Calculated properties

ScO2 [C2/m], uniaxial strain ∥ [100]: -1.5%
functional: optB88-vdW
cell volume per atom: 10.6 Å³/atom

NbLiO3 [P4mm]
functional: SevenNet-l3i5 (machine-learned potential)
ΔEf: -2.42 eV/atom
measured: NbLiO3 (rhombohedral, R3c): formation enthalpy -1342 kJ/mol (powder, 298 K, oxide melt solution calorimetry with thermochemical cycle)

Cu3Sn4 [C2/m]
functional: HSE06
Debye temperature ΘD from the average sound velocity: 233.8 K

YSc5WO12 [P1]
functional: HSE06
mean Y–neighbor distance (6 nearest neighbors): 2.259 Å

MgCdO2 [R-3m]
functional: GGA-PBEsol
cell volume per atom: 11.1 Å³/atom

Nb2BC [Amm2], fixed V2BC cell
functional: GGA-PBEsol
density of states within about 0.2 eV of the Fermi energy: 0.299 states/eV per atom
average Fermi velocity: 7.522 10⁵ m/s

HfCaSb [P4/nmm]
functional: rMS-RPBEl
remark: doubtful: it includes the strain energy of another functional's geometry
ΔEf: -0.66 eV/atom

LuTaS4 [C2/c], +0.5% uniaxial strain along [001]
functional: optB88-vdW
calculated minimum direct energy gap: 0.647 eV

Sc2AsPSe8 [P1], fixed Au2AsPSe8 cell
functional: rVV10
remark: without LO-TO splitting
highest optical phonon frequency at Γ: 401 cm^-1

Ga4IrPdLa2 [Amm2]
functional: r²SCAN
cell volume per atom: 20.6 Å³/atom

SrMgAg2In2 [P-3m1], +3% shear strain between [1-100] and [0001]
functional: LDA (VWN)
density of states within about 0.2 eV of the Fermi energy: 0.430 states/eV per atom

MAX-phase GaMo2C, uniaxial strain ∥ [1-100]: -2%
functional: HSE06
remark: without LO-TO splitting
highest optical phonon frequency at Γ: 666 cm^-1

IrCr3Zr2 [R-3m], fixed Zr2V3Ir cell
functional: PBEsol+DMFT
calculated bandgap: 0.00 eV

MoO3-II [P21/m], +3% biaxial strain in the (001) plane
functional: HSE06
calculated bandgap: 3.72 eV
measured: unstrained MoO3 (orthorhombic, Pnma): band gap 3.03 eV (powder, UV-vis diffuse reflectance)

Cs3Rb5S4 [Pm]
functional: PET-MAD-S 1.6 (machine-learned potential)
ΔEf: -1.22 eV/atom

AlNiPdHf [P63mc]
functional: r²SCAN
unit-cell edge length a: 4.160 Å
length of lattice vector c: 8.299 Å
mass density: 9.895 g/cc
⟨dNN⟩: 2.562 Å

NiAuCo [I4mm]
functional: GGA-PBEsol
elastic stiffness c12: 127.2 GPa
elastic stiffness c13: 169.9 GPa
elastic stiffness c33: 231.3 GPa
elastic stiffness c44: 100.0 GPa
largest local magnetic moment (spin contribution): 1.795 Bohr magnetons
Voigt-Reuss-Hill Poisson ratio ν_VRH: 0.335

Na2TlInBr4 [P2/m], +1.5% uniaxial strain along [100]
functional: N12
strain energy: 0.210 meV/atom
stress along the uniaxial loading direction (positive for tension): 0.231 GPa

IrRbLiKH6 [F-43m]
functional: HSE06
calculated minimum direct energy gap: 4.894 eV

Ca2PoTe [P4/mmm]
functional: GGA-PBEsol
remark: doubtful
static dielectric constant: 13.2

Cu3O [P6322]
functional: GGA-PBEsol
ΔEf: -0.10 eV/atom

KScTe2 [R-3m]
functional: WC
cell volume per atom: 31.6 Å³/atom

Ir2CuGa [Fm-3m]
functional: r²SCAN
mass density: 16.14 g/cc
⟨dNN⟩: 2.586 Å
unit-cell edge length a: 5.973 Å
avg. NN distance at the Ga site (8 neighbors): 2.586 Å

ZnIr2Ti [P4/mmm]
functional: PET-OMAD-S (machine-learned potential)
lowest ω_opt(Γ) (< 0 if imaginary): 115.8 cm^-1